DFT results

Compound & Symmetry & Functional & Mean atomic volume [Å^3/atom] & experiment \\
\hline
Ra2FeRuO6 & P6_3mc & r²SCAN+U & 14.3 & - \\
Cr3Ga & Pm-3n & GGA-PBE & 12.1 & volume 12.58 Å³/atom (diffraction) \\